{"formula": "TiSiO₄", "sg": "Cmmm", "case": "+0.5% biaxial strain in the (001) plane", "xc": "HSE06 hybrid DFT", "calculated smallest direct gap [eV]": 2.662}
{"formula": "alpha-WO₃", "sg": "P4/ncc", "case": "+3.6% biaxial strain in the (001) plane, other dimensions held", "xc": "DFT (PBEsol)", "remark": "doubtful", "hole mass (harmonic mean over directions) [m_e]": 1.693}
{"formula": "Ta3WMo3", "sg": "R3m", "case": "-0.75% biaxial strain in the (0001) plane", "xc": "DFT (PBEsol)", "strain normal to the (0001) plane [%]": 0.846}
{"formula": "K2OsCl4Br2", "sg": "Imm2", "xc": "DFT (PBEsol)", "calculated band gap [eV]": 0.00}
{"formula": "LaNbCoAu", "sg": "Amm2", "xc": "DFT (PBEsol)", "volume [Å³/atom]": 20.3}
{"formula": "CaCoNiAs₂", "sg": "I-4m2", "case": "-1% biaxial strain in the (110) plane", "xc": "DFT (PBEsol)", "density of states within about 0.2 eV of the Fermi level [states/eV per atom]": 0.768, "spin polarisation near the Fermi level [%]": -29.35, "largest spin moment on one atom [μB]": 0.579, "energy relative to the unstrained cell [meV/atom]": 0.855, "mean in-plane stress, positive in tension [GPa]": -0.924}
{"formula": "ordered InSe₀.₇₅S₀.₂₅", "sg": "Pm-3m", "case": "+3% uniaxial strain along [111]", "xc": "PET-OMat-S (machine-learned potential)", "volume [Å³/atom]": 25.6}
{"formula": "D022-TiGa₃", "sg": "I4/mmm", "lab value": "volume = 15.67 Å³/atom (diffraction)", "xc": "PET-OMat-S (machine-learned potential)", "volume [Å³/atom]": 15.9}
{"formula": "NiTiF6", "sg": "Fm-3m", "case": "on the lattice of NiZrF6", "xc": "WC", "magnetic moment [μB/atom]": 0.25}
{"formula": "TiTaNbC₃", "sg": "Pm", "xc": "SevenNet-l3i5 (machine-learned potential)", "lowest optical phonon at the zone centre (negative if imaginary) [cm⁻¹]": 103.4}
{"formula": "β-InSe", "case": "at 2 GPa", "lab value": "InSe (P63/mmc): band gap = 1.34 eV (as the energy of the lowest free exciton, at 17 K, by optical absorption, on a single crystal)", "xc": "GW (G₀W₀@PBE)", "calculated smallest direct gap [eV]": 1.082}
{"formula": "SrPd₂BiP", "sg": "I4mm", "xc": "r2SCAN meta-GGA", "formation energy [eV/atom]": -0.70}
{"formula": "cristobalite-like GeSe₂", "sg": "I-42d", "case": "-1.6% uniaxial strain along [100]", "xc": "DFT-LDA", "electron effective mass [m_e]": 0.52}
{"formula": "MgGe3Zn2O6", "sg": "P3m1", "xc": "HSE06 hybrid DFT", "calculated smallest direct gap [eV]": 1.827}
{"formula": "HfWO₅", "sg": "Pm", "xc": "PET-OMAD-S (machine-learned potential)", "volume [Å³/atom]": 13.6}
{"formula": "NaICl₂", "sg": "R-3m", "xc": "LDA+SOC", "calculated band gap [eV]": 1.82}
{"formula": "RhAl₃", "sg": "P4/mmm", "xc": "PET-OMat-S (machine-learned potential)", "lowest optical phonon at the zone centre (negative if imaginary) [cm⁻¹]": 63.99}
{"formula": "CsHgBr3", "sg": "Pm-3m", "case": "at 0.5 GPa", "lab value": "CsHgBr3 (trigonal noncentrosymmetric, P32) at ambient pressure: band gap = 3.0 eV (powder, UV-vis diffuse reflectance)", "xc": "HSEsol", "calculated band gap [eV]": 0.00}
{"formula": "Hf3N2O3", "sg": "Cmcm", "case": "at 2 GPa", "xc": "rSCAN", "remark": "doubtful: the result may have an error that comes from the set-up or the analysis", "electron effective mass [m_e]": 1.27}
{"formula": "Cs₂LiLuCl₆", "sg": "R-3m", "xc": "WC", "electron effective mass [m_e]": 1.34}
{"formula": "Cs₂Sn₂Cl₃Br₃", "sg": "P-4m2", "case": "+3.6% uniaxial strain along [100]", "xc": "DFT-LDA", "energy relative to the unstrained cell [meV/atom]": 5.773, "uniaxial stress, positive in tension [GPa]": 1.598}
{"formula": "WS₂", "sg": "P2₁/c", "case": "-3% uniaxial strain along [001], other dimensions held", "xc": "PET-OMAD-S (machine-learned potential)", "energy relative to the unstrained cell [meV/atom]": 6.627, "uniaxial stress, positive in tension [GPa]": -4.994}
{"formula": "ordered CdTe₀.₇₅Se₀.₂₅", "sg": "P-43m", "case": "+1% biaxial strain in the (111) plane, other dimensions held", "xc": "bond-order (force field)", "energy relative to the unstrained cell [meV/atom]": 1.875, "mean in-plane stress, positive in tension [GPa]": 0.908}
{"formula": "Ga4PN3", "sg": "P-43m", "xc": "DFT (PBE)", "density [g/cm³]": 5.282, "mean distance to the nearest neighbour [Å]": 2.057, "lattice constant a [Å]": 4.801, "mean distance from the Ga site to its 4 nearest neighbours [Å]": 2.083}